First-principles data

Experiment gives InN (P63mc) a volume of 15.39 Å³/atom (diffraction). According to GGA-PBE, wurtzite InN (P63mc) has a volume of 16.1 Å³/atom.
At the DFT-LDA level, tetragonal SnCdCa2Cl8 (P4mm, no. 99) (at 3 GPa) shows a volume of 23.7 Å³/atom.
At the GGA-PBEsol level, orthorhombic Ni3In (Pmmm, no. 47) shows a volume of 12.5 Å³/atom.
At the GW (G₀W₀@PBE) level, TiGeO4 (Cmmm) (+1% biaxial strain in the (010) plane, other dimensions held) shows a calculated smallest direct gap of 2.775 eV.
Experimentally, CdAu (Pm-3m) has a C11 of 90.3 GPa (bcc, single crystal, ordered), a C12 of 82.9 GPa (bcc, ordered, single crystal) and a C44 of 43.9 GPa (bcc, single crystal, ordered). According to GGA-PBEsol, B2 CdAu (Pm-3m, no. 221) has a density of states within about 0.2 eV of the Fermi energy of 0.248 states/eV per atom, a mean Fermi velocity ⟨v_F⟩ of 15.31 10⁵ m/s, a stiffness matrix element C11 of 116.9 GPa, a stiffness matrix element C12 of 116.8 GPa, a stiffness matrix element C44 of 51.64 GPa and a Voigt–Reuss–Hill shear modulus of 16.52 GPa.
At the PBE+D3(BJ) level, trigonal ReMo2S6 (P3m1, no. 156) shows a density of states within about 0.2 eV of the Fermi energy of 0.385 states/eV per atom, a spin polarisation in the vicinity of the Fermi level of 19.45 % and a largest single-site spin moment (m_max) of 0.403 μB.
According to GGA-PBE, hexagonal MoC (P6_3/mmc, no. 194) has a density of states within about 0.4 eV of the Fermi energy of 0.362 states/eV per atom.
According to MACE-MPA-0 (machine-learned potential), orthorhombic SnRuPb2O6 (Pmm2, no. 25) has an E_form of -1.27 eV atom⁻¹.
In the lab, unstrained LiCl (Fm-3m) shows a band gap of 9.4 eV. According to GGA-PBE, wurtzite LiCl (ε_biax = -2.4% in the (0001) plane) has a calculated smallest direct gap of 6.027 eV.
At the RPBE level, an isolated sheet of SnHfSe4 shows a workfunction of 5.99 eV.
At the GGA-PBE level, cubic Ta2CaO6 (Fm-3m, no. 225) shows a Poisson's ratio ν_H in the Hill approximation of 0.274, a polycrystalline longitudinal sound velocity of 7.234 km/s, a polycrystalline transverse sound velocity of 4.039 km/s and an elastic Debye temperature θ_D of 557.1 K.
According to GGA-PBEsol, monoclinic Ni3CoGe2Si2 (Pm, no. 6) (ε = +1.5% along [001], all other strain components zero) has a density of states within about 0.2 eV of the Fermi energy of 0.306 states/eV per atom, an energy relative to the unstrained structure of 2.126 meV atom⁻¹ and a uniaxial tensile stress (negative in compression) of 3.619 GPa.
At the r²SCAN level, hexagonal CrTiN2 (P-6m2, no. 187) (at 4 GPa) shows a calculated band gap of 0.00 eV.
According to GGA-PBEsol, BaPbTi2O6 (Pmm2) (+3% shear strain between [001] and [010]) has an average nearest-neighbor distance of 2.033 Å, a minimum distance from Pb to its nearest neighbors of 2.515 Å and a longest Pb–neighbour distance in the first coordination sphere of 2.855 Å.
At the GGA-PBEsol level, SrTi2GeO6 (P4/mmm) (remark: doubtful) shows a conduction-band effective mass of 0.57 m₀.
At the PET-OMat-S (machine-learned potential) level, monoclinic Ni3PtFe4 (C2/m, no. 12) shows a Voigt–Reuss–Hill shear modulus of 89.38 GPa and a VRH-averaged elastic modulus E of 228.4 GPa.